Simulation summary

| Crystal | Symmetry | System | Functional | Cell volume per atom [Å³ per atom] | expt. |
|---|---|---|---|---|---|
| Ni3S4 | Fd-3m | - | DFT-PBE | 15 | volume = 16.05 Å³/atom (diffraction) |
| Sr2CoSbO6 | P-1 | - | r2SCAN+U | 12 | - |
| SmTmBC2 | I4mm | - | DFT-r2SCAN | 15 | - |
| OsAl3 | P42/mnm | - | DFT-r2SCAN | 18 | - |
| YAuTe2 | P3m1 | - | DFT-r2SCAN | 31 | - |
| CoPtGa3 | P3m1 | - | DFT-r2SCAN | 15 | - |
| Pb2OS | C2/c | - | r2SCAN+rVV10 | 22 | - |
| Ba2Rh | Fm-3m | - | r2SCAN+rVV10 | 34 | - |
| ReSeS | F-43m | - | r2SCAN+rVV10 | 19 | - |
| SrCd2Br6 | Pbcn | - | rev-vdW-DF2 | 30 | - |
| ScMgGa | P-62m | - | DFT-PBE | 20 | - |
| BaLa5Sb3 | I4/mmm | - | DFT-PBE | 35 | - |
| M'-YTaO4 | - | - | DFT-r2SCAN | 12 | volume = 12.21 Å³/atom (diffraction) |
| Y2Ru2Al | P4/mbm | - | DFT-r2SCAN | 20 | - |
| TiOF | P21/c | - | r2SCAN+D4 | 11 | - |
| ThClF3 | Pnma | - | r2SCAN+rVV10 | 16 | - |
| NaCuO2 | C2/m | - | r2SCAN+rVV10 | 11 | volume = 11.44 Å³/atom (diffraction) |
| Ir3Zn | I4/mmm | - | DFT-r2SCAN | 14 | - |
| Ir2ZnB | P63/mmc | - | DFT-r2SCAN | 12 | - |
| La2Ti2O7 pyrochlore | - | - | DFT-r2SCAN | 13 | La2Ti2O7 (P21): volume = 12.65 Å³/atom (diffraction) |
| TiB | Pnma | - | DFT-r2SCAN | 11 | volume = 10.67 Å³/atom (diffraction) |
| γ-LiAlO2 | - | - | DFT-r2SCAN | 10 | volume = 10.52 Å³/atom (diffraction) |
| LuAu2 | I4/mmm | spin-unpolarized | r2SCAN+rVV10 | 19 | - |
| LaRhBi | Pnma | - | DFT-r2SCAN | 25 | - |
| CsKTl2Cl4 | I4mm | - | DFT-r2SCAN | 31 | - |
| Cs3As2Cl9 | R3m | - | r2SCAN+rVV10 | 29 | - |
| PbTaF7 | P-1 | - | DFT-r2SCAN | 14 | - |
| KPdPtGe2 | I4mm | - | r2SCAN+rVV10 | 20 | - |
| CuRhO2 | P63/mmc | - | DFT-r2SCAN | 12 | CuRhO2 (R-3m): volume = 11.71 Å³/atom (diffraction) |
| CuNb3PS4 | Pmm2 | - | DFT-r2SCAN | 18 | - |
| Tb3Ni4Cd2 | Amm2 | - | DFT-r2SCAN | 19 | - |
| boron subarsenide (B6As) | - | - | HSE06+D3 | 9 | - |